Calculated properties

According to DFT-r2SCAN, PtRhTa (space group #44) has a V/N of 15.4 Å³ per atom.
According to DFT-PBE, double perovskite AlH$_{6}$K$_{2}$Na has a V/N of 13.4 Å³ per atom.
At the DFT-r2SCAN level, YMnCo₄ (space group P6₃/mmc) shows a V/N of 14.3 Å³ per atom.
According to DFT-HSE06, Cu$_{4}$P$_{8}$Si (space group #88) has a V/N of 16.4 Å³ per atom.
According to DFT-HSE06, LiBeP (space group P4/nmm) has a V/N of 12.9 Å³ per atom. Measurements on LiBeP (P4/nmm) find a volume of 13.15 Å³/atom (diffraction).
According to DFT-HSE06, CsCu3Se2 (space group C2/c) has a V/N of 32.6 Å³ per atom.
At the DFT-r2SCAN level, F$_{4}$KU (space group #174) shows a V/N of 15.4 Å³ per atom.
At the DFT-r2SCAN level, Cu$_{5}$Mn$_{2}$Zn (space group #123) shows a V/N of 12.5 Å³ per atom.
At the r2SCAN+U level, Ac$_{2}$CoNiO$_{6}$ (space group #148) shows a V/N of 12.0 Å³ per atom.
At the DFT-r2SCAN level, Au$_{4}$MgSn$_{5}$ (space group #156) shows a V/N of 23.5 Å³ per atom.
At the DFT-r2SCAN level, F$_{6}$RuTl (space group #148) shows a V/N of 15.5 Å³ per atom.
According to r2SCAN+rVV10, barium metavanadate (space group #12) has a V/N of 13.4 Å³ per atom.